MACE-MPA-0 (machine-learned potential) predicts that Sr2TiIrO6 (space group I4/m, #87) has an average volume per atom of 12.5 Å³ per atom.
r²SCAN predicts that TaNbRu6 (space group P4/mmm) has an average volume per atom of 14.6 Å³ per atom.
Experimentally, unstrained LiBr (Fm-3m) has an optical gap of 7.2 eV (lowest absorption peak). HSE06@PBE predicts that NaCl-type lithium bromide ([001]–[110] shear strain: +5.4%) has a computed E_gap of 5.83 eV.
MACE-MPA-0 (machine-learned potential) predicts that SrTiO3 (space group P4mm) has a structural energy difference relative to the Pm-3m form of -1.31 meV atom⁻¹.
r²SCAN predicts that rock salt germanium monoselenide has a structural energy difference relative to the R3m form of 32.49 meV atom⁻¹.
MACE-MPA-0 (machine-learned potential) gives VNb2CN2 (space group P-6m2, #187) an average volume per atom of 10.4 Å³ per atom.
PBEsol gives Ge3Si11 (space group Imm2, #44) (P = 1.5 GPa) a distance from Ge to its farthest first-shell neighbor of 2.378 Å and a change in cell volume of -1.619 %.
HSE06@PBE predicts that GaAlN2 (space group P3m1, #156) ((0001) plane strained biaxially by +1%, remaining dimensions unchanged) has a computed minimum vertical band gap of 3.836 eV.
LDA gives Pb2BiTaO6 (space group Amm2, #38) a computed E_gap of 1.51 eV.
PBEsol gives Ga3AlO6 (space group Cm) (+2% uniaxial strain along [010], other dimensions held) an energy difference ΔE with respect to the unstrained lattice of 4.046 meV atom⁻¹ and a σ (uniaxial, tension positive) of 6.599 GPa.
r²SCAN gives CdZn3S2Te2 (space group Cmm2, #35) (under uniaxial strain of +1.5% in the [001] direction) a harmonic mean of the directional hole effective masses of 0.287 m0, an energy difference ΔE with respect to the unstrained lattice of 0.636 meV atom⁻¹ and a σ (uniaxial, tension positive) of 0.596 GPa.
PBEsol predicts that HfTiGe2O8 (space group Pm, #6) (under uniaxial strain of +1.6% in the [010] direction) (remark: doubtful) has an electron effective mass m* of 5.09 m0.
PBEsol predicts that an ultrathin sheet of WSSe has a VBM depth below vacuum of 5.38 eV.
PBE gives WTiO4 (space group Cmmm, #65) (under uniaxial strain of +4.5% in the [100] direction) a distance from W to its farthest first-shell neighbor of 2.026 Å and an average transverse strain of -0.783 %.
Experimentally, unstrained FeBr2 (CdI2 type, P-3m1) has an ordered moment of 4.4 μB (for Fe, extrapolated to 0 K). rev-vdW-DF2 gives ferrous bromide (space group P-3m1, #164) (fixed FeCl2 cell) a near-Fermi-level density of states (DOS, window half-width ≈ 0.2 eV) of 0.708 states/eV per atom, a ⟨vF⟩ of 1.586 10⁵ m/s, a spin polarisation in the vicinity of the Fermi level of -99.01 % and a highest spin magnetic moment among all atomic sites of 3.399 μ_B.
vdW-DF-C09 predicts that AuCo3In4 (space group P3m1, #156) has a computed E_gap of 0.00 eV.
PBEsol gives LiCaSb (space group P4/nmm, #129) (+3% isotropic strain within the (001) plane) a cell length a of 4.614 Å, a c-axis length of 7.057 Å, a density ρ of 3.730 g cm⁻³, a mean NN distance of 2.934 Å, a shortest Li nearest-neighbour distance of 2.832 Å and a strain perpendicular to the (001) plane of -3.159 %.
PBEsol predicts that La2TaNbO8 (space group C2, #5) (-2.25% isotropic strain within the (100) plane) has an average volume per atom of 13.2 Å³ per atom.
LDA gives vanadium dioxide (space group I4/m, #87) (P = 10 GPa) a net spin moment of 0.33 Bohr magnetons per atom.
PBE predicts that TiMoSi4 (space group Amm2) (+2% biaxial strain in the (001) plane) has a near-Fermi-level density of states (DOS, window half-width ≈ 0.2 eV) of 0.691 states/eV per atom, an energy difference ΔE with respect to the unstrained lattice of 7.471 meV atom⁻¹ and an average in-plane stress (tensile positive) of 3.722 GPa.
PBE predicts that CuGaSSe (space group Cc, #9) (+1.2% isotropic strain within the (100) plane) has an average volume per atom of 21.4 Å³ per atom.
PET-OMat-S (machine-learned potential) predicts that La2NiO4 (space group Fmmm) (+2.4% biaxial strain in the (110) plane, other dimensions held) has an energy difference ΔE with respect to the unstrained lattice of 15.64 meV atom⁻¹ and an average in-plane stress (tensile positive) of 7.186 GPa.
PBEsol gives AlCu (space group Pm-3m, #221) a near-Fermi-level density of states (DOS, window half-width ≈ 0.2 eV) of 0.322 states/eV per atom and a structural energy difference relative to the C2/m form of 73.33 meV atom⁻¹.
Measurements on unstrained Ti3Sb (Pm-3n) find a volume of 17.76 Å³/atom (diffraction). SevenNet-0 (machine-learned potential) gives cubic Ti3Sb (under uniaxial strain of -0.8% in the [001] direction) an average volume per atom of 17.8 Å³ per atom.
PBEsol predicts that BaPbZr2O6 (space group Pmm2) (-3% biaxial strain in the (001) plane, other dimensions held) has an energy difference ΔE with respect to the unstrained lattice of 31.75 meV atom⁻¹ and an average in-plane stress (tensile positive) of -11.92 GPa.
PBE predicts that MnFe2Co (space group Pmmm, #47) (remark: doubtful) has a near-Fermi-level density of states (DOS, window half-width ≈ 0.2 eV) of 0.943 states/eV per atom.
PBEsol predicts that WTaGe2Si2 (space group P4/mmm, #123) has a ρ0λ along c of 43.56 10⁻¹⁶ Ω m², a Hill shear modulus of 156.0 GPa, an aggregate Young's modulus Y (VRH) of 369.8 GPa, an elastic modulus C11 of 326.2 GPa, an elastic modulus C12 of 144.0 GPa and an elastic modulus C13 of 99.99 GPa.
PET-MAD-S 1.6 (machine-learned potential) gives SnSi2Ge3 (space group Cc, #9) a heat of formation of 0.04 eV per atom.
PET-OMat-S (machine-learned potential) predicts that tungsten diarsenide (space group C2/m, #12) has a heat of formation of -0.06 eV per atom.
PBE predicts that Na4AgCl5 (space group Immm, #71) (under uniaxial strain of -1% in the [010] direction) has a distance from Na to its farthest first-shell neighbor of 2.858 Å and an average transverse strain of 0.248 %.
PBE gives HZO (space group R-3m, #166) (remark: doubtful: it includes the strain energy of another functional's geometry) a structural energy difference relative to the I41/a form of 34.80 meV atom⁻¹.
PBEsol gives Zn5SSe4 (space group R3m, #160) (+1% isotropic strain within the (0001) plane) an average volume per atom of 22.0 Å³ per atom.